Q: What does r2SCAN give for ZrRuCuZn (Pmmm)?
A: The density is 8.863 g/cm³, the mean distance to the nearest neighbour is 2.654 Å, the lattice constant a is 3.627 Å, the lattice constant b is 3.874 Å, the lattice constant c is 4.283 Å and the mean distance from the Cu site to its 14 nearest neighbours is 2.903 Å.

Q: What does PBEsol give for SrZrN2 (R-3m)?
A: The density is 6.032 g/cm³, the mean distance to the nearest neighbour is 2.351 Å, the lattice constant a is 3.347 Å, the lattice constant c is 17.61 Å and the mean distance from the Zr site to its 6 nearest neighbours is 2.264 Å.
In experiments on it, a = 3.373, c = 17.676 Å (powder X-ray diffraction).